formula; symmetry; functional; remark; energy of formation [eV per atom]; measured
Sc₃PdGa₂; P4/mmm; PET-MAD-S 1.6 (machine-learned potential); -; -0.72; -
MgHgZn₂Te₃Se; P1; PET-MAD-S 1.6+D3(BJ) (machine-learned potential); -; -0.65; -
Ti₄Fe₂PdPtSb₄; I4̄; BEEF-vdW; doubtful: it includes the strain energy of another functional's geometry; -0.54; -
HfTi₂SiO₈; Cmm2; HSE06 hybrid DFT; -; -3.10; -
La₂Pt₆Ga; C2/m; DFT (PBEsol); -; -0.93; -
NbNiAl₂; I4̄m2; HSE06 hybrid DFT; doubtful: it includes the strain energy of another functional's geometry; -0.27; -
Cs2RuO2Cl4; I4/mmm; r2SCAN meta-GGA; -; -1.46; -
SrAu₂Zn₂; P4/nmm; DFT (PBEsol); -; -0.49; -
HgZn₃Te₄; Pmm2; PET-OMat-S (machine-learned potential); -; -0.39; -
Hf₃S₅Te; P31m; DFT-LDA; doubtful: it includes the strain energy of another functional's geometry; -1.53; -
niobium diboride (NbB₂); P6₃/mmc; DFT (PBEsol); -; -0.69; NbB2 (P6/mmm): formation enthalpy = -198 kJ/mol, or -0.683 eV/atom (298 K, calorimetry)
cadmium sulfide (CdS); R3m; r2SCAN meta-GGA; -; -0.83; CdS (greenockite, P63mc): formation enthalpy = -161.9 kJ/mol (298.15 K)
ZrAg₅; P4/mmm; DFT-LDA; doubtful: it includes the strain energy of another functional's geometry; 0.00; -
NbRuRhAl; P4mm; rVV10; doubtful: it includes the strain energy of another functional's geometry; -0.58; -
Ti3Sn; Cmcm; rev-vdW-DF2; doubtful: it includes the strain energy of another functional's geometry; -0.24; -
Li₆TaBiO₈; Fmm2; HSE06 hybrid DFT; -; -2.04; -
Co₃AgCu₂; P3m1; optB88-vdW; doubtful: it includes the strain energy of another functional's geometry; 0.24; -
Al₄InAs₂Sb₃; Cm; PET-MAD-S 1.6+D3(BJ) (machine-learned potential); -; -0.32; -
Ti₂Pt₃Cu₃; R32; PET-OMat-S (machine-learned potential); -; -0.56; -
V3W3Mo2; Immm; PET-OMAD-S (machine-learned potential); -; -0.09; -
Cs₃RbCd₄O₂Se₄; P1; DFT (PBEsol); -; -1.02; -
TaFeB₄; P6/mmm; r2SCAN meta-GGA; -; -0.33; -
La₂Pt₃PdSn₂; P3m1; DFT (PBEsol); -; -0.92; -
V8Ru; I4/mmm; PET-OMat-S (machine-learned potential); -; -0.15; -
PtAuCuIn; I-4m2; r2SCAN+SOC; -; -0.25; -
Pb₄ZnCdSn₂Te₈; I4/mmm; vdW-DF-cx; -; -0.30; -
SrBi₂HfS₅O; P1; MACE-MPA-0 (machine-learned potential); -; -1.29; -
YNbN₂; P6₃/mmc; DFT (PBEsol); -; -1.63; -
Li₃BrI₂; Imm2; optB86b-vdW; doubtful: it includes the strain energy of another functional's geometry; -1.59; -
MnFe₅Pt₂Ni₈; P1; MACE-MPA-0 (machine-learned potential); -; -0.10; -
Ti6AlGaC; F-43m; rev-vdW-DF2; doubtful: it includes the strain energy of another functional's geometry; -0.45; -
Ti₄In₂C; I4₁/amd; DFT-LDA; doubtful: it includes the strain energy of another functional's geometry; -0.51; -